At the PBE+D3 level, AlB2-type HoB$_{2}$ shows a ΔH$_{f}$ of -0.66 eV/atom.
At the r²SCAN+U level, trirutile-type Ta$_{2}$NiO$_{6}$ shows a ΔH$_{f}$ of -2.79 eV/atom.
According to r²SCAN, Cu2SnS3 (space group Cc) has a ΔH$_{f}$ of -0.43 eV/atom. As measured, it has a formation enthalpy of -264 kJ/mol (from its formation enthalpy from sulphides).
According to vdW-DF3-opt2, rutile CrO$_{2}$ (space group P4$_{2}$/mnm) has a ΔH$_{f}$ of -2.11 eV/atom. Measurements on it find a formation enthalpy of -598 kJ/mol (298 K).
At the HSE06+D3 level, orthorhombic CrAg$_{2}$O$_{4}$ (remark: D3 may have made this false) shows a ΔH$_{f}$ of -0.88 eV/atom. Experiment gives it a formation enthalpy of -712 kJ/mol, or -1.05 eV/atom (298 K).
According to PBE0, B2 HfRu (space group Pm-3m) has a ΔH$_{f}$ of -1.05 eV/atom. As measured, it has a formation enthalpy of -183.6 kJ/mol (calorimetry).
At the RPBE level, C15 ZrZn2 (space group Fd-3m) shows a ΔH$_{f}$ of -0.29 eV/atom. In experiments on it, the formation enthalpy is -148 kJ/mol (298 K).
At the AM05 level, zinc-blende GaP (space group F-43m) shows a ΔH$_{f}$ of -0.41 eV/atom. Experiment gives it a formation enthalpy of -102 kJ/mol, or -0.529 eV/atom (cubic).
At the r²SCAN level, CrPdO$_{2}$ (space group R-3m) shows a ΔH$_{f}$ of -1.71 eV/atom.
According to r²SCAN, russellite WBi$_{2}$O$_{6}$ has a ΔH$_{f}$ of -1.84 eV/atom. Measurements on it find a formation enthalpy of -1441 kJ/mol (oxide-melt solution calorimetry).
At the B3LYP level, VCu$_{2}$RbS$_{4}$ (space group Ama2) shows a ΔH$_{f}$ of -1.02 eV/atom.
At the rev-vdW-DF2 level, CdMoTeO6 (space group P-421m) shows a ΔH$_{f}$ of -1.62 eV/atom.
At the HSEsol level, inverse spinel TiFe$_{2}$O$_{4}$ (space group Imma) shows a ΔH$_{f}$ of -2.30 eV/atom. In the lab, TiFe2O4 (spinel, Fd-3m) shows a formation enthalpy of -2.21 eV/atom (298 K).
At the rev-vdW-DF2 level, orthorhombic RhGe shows a ΔH$_{f}$ of -0.53 eV/atom. Experiment gives it a formation enthalpy of -110 kJ/mol, or -0.59 eV per atom (by direct synthesis calorimetry).
At the MACE-MPA-0 (a learned potential that was trained on PBE), at its own relaxed structure and not DFT's level, Pt$_{2}$Er (space group Fd-3m) shows a ΔH$_{f}$ of -1.13 eV/atom. Experimentally, it has a formation enthalpy of -323.3 kJ/mol (powder, direct synthesis calorimetry).
According to PBEsol, ScOs2 (space group P63/mmc) has a ΔH$_{f}$ of -0.36 eV/atom.
At the HSE06+D3 level, In$_{3}$Lu$_{5}$ (space group P6$_{3}$/mcm) shows a ΔH$_{f}$ of -0.47 eV/atom.
According to r²SCAN, wurtzite CuH has a ΔH$_{f}$ of 0.11 eV/atom. Experiment gives it a formation enthalpy of 0.111 eV/atom (298 K).
At the optB88-vdW level, EuCd<sub>2</sub>P<sub>2</sub> (space group #164) shows a ΔH$_{f}$ of -0.66 eV/atom.
At the PBEsol level, alpha-IrV (space group Cmmm) shows a ΔH$_{f}$ of -0.53 eV/atom.
According to PBE, Sn$_{3}$Ce (space group Pm-3m) has a ΔH$_{f}$ of -0.54 eV/atom. Experimentally, it has a formation enthalpy of -234 kJ/mol (give or take 0.021, by direct calorimetry).
At the optB86b-vdW level, SrB$_{6}$ (space group Pm-3m) shows a ΔH$_{f}$ of -0.48 eV/atom. When SrB6 (Pm-3m) is measured, the formation enthalpy is -50.4 kcal/mol, or -0.312 eV/atom (298 K).
At the B3LYP level, Ga$_{2}$Au (space group Fm-3m) shows a ΔH$_{f}$ of -0.24 eV/atom.
At the PBE+D3 level, EuF$_{2}$ (space group Fm-3m) shows a ΔH$_{f}$ of -3.81 eV/atom. Experimentally, it has a formation enthalpy of -1188 kJ/mol.